* CsCl(110) slab (Pm$\bar{3}$m, no. 221), thickness t = 11.2 Å: PBE+D4 EA 0.94 eV
* ordered Hf$_{0.25}$Zr$_{0.75}$O$_2$ (I$\bar{4}$2m, no. 121), neutral interstitial F, supercell of 24 atoms: HSE06@PBE (remark: doubtful) calculated largest eigenvalue gap in the neighborhood of the Fermi level 3.091 eV
* MnFe$_2$(001) slab (I4/mmm, no. 139), thickness t = 10.6 Å: r2SCAN calculated band gap 0.00 eV
* Ti$_2$N$_2$O (Cc, no. 9): MACE-MPA-0 (machine-learned potential) (remark: without LO-TO splitting) highest optical phonon frequency at Γ 743 cm^-1
* AuNa$_3$O (Pm$\bar{3}$m, no. 221): HSE06@PBE calculated band gap 2.05 eV
* CuCrS2 (R3m): r2SCAN unit-cell edge length a 3.512 Å, c lattice constant 18.34 Å [expt.: a = 3.492, c = 18.87 Å]
* chalcopyrite SnZnAs$_2$(110) slab (I$\bar{4}$2d, no. 122), thickness t = 10.3 Å: r2SCAN mean distance to the closest neighbouring atom 2.491 Å, extent of the slab's atomic coordinates along the surface normal 8.890 Å, shortest interatomic distance d$_{min}$ 2.415 Å
* MoZrN$_2$ (P$\bar{6}$, no. 174), neutral vacant Mo site (site 2 of 3), supercell of 36 atoms: PBE density of states within about 0.4 eV of the Fermi energy 0.344 states/eV per atom
* Ga$_2$InP$_2$Sb (I$\bar{4}$m2, no. 119): PBEsol unit-cell edge length a 4.104 Å, c lattice constant 17.46 Å
* ordered Mg$_{0.2}$Zn$_{0.8}$S$_{0.2}$Se$_{0.8}$(11$\bar{2}$0) slab (R3m, no. 160), thickness t = 8.0 Å: PBEsol calculated E$_g$^dir 2.126 eV
* MnTiO3 (R3c), Bi substituting for Ti, 1 in 8: LDA net spin magnetic moment per cell 1 μB, max. atomic spin moment m$_s$ 4.478 μB
* ordered Si$_{0.5}$Ge$_{0.5}$ (P1, no. 1), neutral interstitial H, in the silicon-rich limit, using a cell of 32 atoms: PBE (remark: doubtful: it includes the strain energy of another functional's geometry) ΔE$_f$ 1.52 eV
* B$_6$P (R$\bar{3}$m, no. 166), neutral interstitial B, in the phosphorus-rich limit, using a cell of 28 atoms: SCAN (remark: doubtful: it includes the strain energy of another functional's geometry) ΔE$_f$ 5.67 eV
* vacancy-ordered double perovskite Rb2PtCl6 (Fm-3m), Se substituting for Cl, 16.7% Se: PBEsol net spin magnetic moment per cell 1 μB, max. atomic spin moment m$_s$ 0.490 μB
* Ta$_4$ZrC$_5$ (R$\bar{3}$m, no. 166), neutral vacant C site (site 2 of 3), relative to the pure elements, supercell of 40 atoms: PBEsol ΔE$_f$ 1.09 eV
* AlCuTi$_2$(110) slab (Pmmm, no. 47), thickness t = 6.9 Å: r2SCAN mean distance to the closest neighbouring atom 2.658 Å, extent of the slab's atomic coordinates along the surface normal 4.938 Å, shortest interatomic distance d$_{min}$ 2.644 Å
* ordered InTe$_{0.5}$Se$_{0.5}$ (R3m, no. 160): PBE+D3(BJ) mean atomic volume 32.1 A^3/atom
* Al4In2WO12 (P1): TPSS hole conductivity effective mass (directional harmonic mean) 1.446 m_e
* PbSi$_7$(11$\bar{2}$0) slab (R3m, no. 160), thickness t = 3.9 Å: r2SCAN+SOC electron work function 4.49 eV
* GeSe$_2$(010) slab (Fdd2, no. 43), thickness t = 9.8 Å: TPSS ionization potential 5.74 eV
* wurtzite MgO (P63mc), (10-10) surface, 5.7 Å film: HSE06@PBE ionization potential 6.92 eV [expt.: MgO (Fm-3m): ionisation energy = 9.1 eV (UPS)]
* zinc-blende MgSe (F-43m): PBE unit-cell edge length a 5.992 Å, volumetric mass density 3.188 g/cm^3, mean distance to the closest neighbouring atom 2.595 Å, mean nearest-neighbour (NN) distance of magnesium for a coordination number of 4 2.595 Å [expt.: MgSe (phase not stated): density = 4.21 g/cm³]
* Pt2Si (I4/mmm), Fe substituting for Pt, 1 in 16: PET-OMat-S (machine-learned potential) substitution energy E$_{sub}$ 0.69 eV
* ordered PbTe$_{0.5}$S$_{0.25}$Se$_{0.25}$ (Pmmm, no. 47): PBEsol formation energy -0.40 eV per atom
* HfPt2Se3S2Te (Cm): r2SCAN+D3(BJ) mean atomic volume 22.8 A^3/atom
* BiSb$_3$Te$_6$ (Pm, no. 6): HSE06 calculated E$_g$^dir 0.237 eV [expt.: BiSb3Te6 (alloy, R-3m): band gap = 0.17 eV (FTIR absorption edge)]
* γ-InSe, sheet, N = 2 layers: vdW-DF-cx calculated band gap 1.04 eV [expt.: InSe (gamma, layered, R3m): optical gap = 1.9 eV (few layers, 2 layers, photoluminescence)]
* rock-salt RbBr, neutral vacant Br site, in the bromine-rich limit, using a cell of 32 atoms: PBE (remark: doubtful: it includes the strain energy of another functional's geometry) ΔE$_f$ 5.05 eV
* ordered ZnSe$_{0.5}$S$_{0.25}$Te$_{0.25}$ (Pm, no. 6): PBEsol effective mass of electrons 0.10 m_e
* ordered W$_{0.5}$Mo$_{0.5}$O$_3$ (Pmn2$_1$, no. 31), sheet, N = 2 layers: rev-vdW-DF2 mean distance to the closest neighbouring atom 1.788 Å, thickness t measured between outermost atomic centres 13.61 Å, average layer-to-layer distance 7.226 Å
* GaAl3O6 (Cm), neutral O vacancy (site 1 of 6), 30-atom cell, from the pure elements: PBE ΔE$_f$ 4.72 eV
* Ge$_2$Si (P3m1, no. 156), neutral Ge-on-Si antisite defect (site 1 of 2), in the germanium-rich limit, using a cell of 24 atoms: MACE-MPA-0 (machine-learned potential) ΔE$_f$ -0.01 eV